{"formula": "MnPtGa", "sg": "F-43m, No. 216", "xc": "DFT (PBE)", "remark": "not the ground state; without LO-TO splitting", "highest Γ-point phonon frequency [cm-1]": 191}
{"formula": "In6O", "sg": "R-3m", "xc": "DFT (PBEsol)", "formation energy [eV/atom]": -0.13}
{"formula": "Sr2NiTeO6", "sg": "I4/m, No. 87", "case": "uniaxially strained by +1% along [001]", "xc": "r2SCAN meta-GGA", "remark": "not the ground state", "volume per atom [Å^3/atom]": 12.4, "expt.": "unstrained Sr2NiTeO6 (C2/m): volume 12.34 Å³/atom (diffraction)"}
{"formula": "Zr3AlC2", "sg": "P63/mmc, No. 194", "case": "in the unit cell of Ti3AlC2", "xc": "DFT (PBE)", "density of states within about 0.4 eV of the Fermi energy [states/eV per atom]": 0.425}
{"formula": "yttrium oxide", "sg": "R-3m, No. 166", "xc": "PBE+rVV10L", "remark": "doubtful: it includes the strain energy of another functional's geometry", "formation energy [eV/atom]": -2.68, "expt.": "Y2O3 (cubic, Ia-3): formation enthalpy -455.4 kcal/mol (298 K)"}
{"formula": "CoZnO2", "sg": "Cm, No. 8", "xc": "SCAN", "magnetization M [Bohr magnetons per atom]": 0.00}
{"formula": "Bi3SbTe6", "sg": "R3m, No. 160", "case": "-0.5% isotropic strain within the (0001) plane", "xc": "r2SCAN+D3(BJ)", "volume per atom [Å^3/atom]": 34.2}
{"formula": "Al4P3N", "sg": "P-43m", "xc": "DFT-LDA", "lowest q = 0 optical phonon frequency ν_opt (minus sign if imaginary) [cm-1]": 153.2}